Calculated properties

1. orthorhombic Re₂U: PBEsol V/N 17.5 Å3/atom; vs experiment: volume 18.12 Å³/atom (diffraction)
2. Nb₃TaAsP₃ (space group Cm), P = 10 GPa: r2SCAN longest As bond length in the first coordination shell 2.571 Å, volume change -4.623 %